{"compound": "cubic perovskite KMnF3", "space_group": "Pm-3m", "experiment": "shear modulus = 32.5 GPa (VRH average of elastic constants of Aleksandrov et al.), Poisson's ratio = 0.294 (perovskite, single crystal, 298 K, Hill average of single-crystal constants, ultrasonic pulse), C11 = 114.6 GPa (perovskite, single crystal, 298 K, Brillouin light scattering), C12 = 39.7 GPa (perovskite, 293 K, sound velocity)", "method": "revPBE+D3", "rigidity modulus μ of the isotropic aggregate [GPa]": 26.3, "E (polycrystalline average) [GPa]": 68.2, "orientation-averaged Poisson's ratio": 0.298, "C11 [GPa]": 97.6, "C12 [GPa]": 35.8, "C13 [GPa]": 35.8}
{"compound": "orthorhombic SrN6", "space_group": "No. 70", "experiment": "a = 6.12, b = 11.546, c = 11.826 Å (single crystal, single-crystal X-ray diffraction, on the paper's own axes)", "method": "GGA-PBE", "unit-cell parameter a [Å]": 6.173, "lattice parameter b [Å]": 11.639, "c lattice constant [Å]": 12.135}
{"compound": "zinc-blende GaP", "system": "based on the r2SCAN crystal structure", "experiment": "refractive index = 3.2 (sphalerite)", "method": "r2SCAN with independent particles and G0W0's gap, at 589 nm", "refractive index": 3.20, "birefringence δ": 0.000}
{"compound": "orthorhombic LiCsSO4", "space_group": "No. 62", "method": "PBE+D3", "ΔHf [eV atom⁻¹]": -1.97}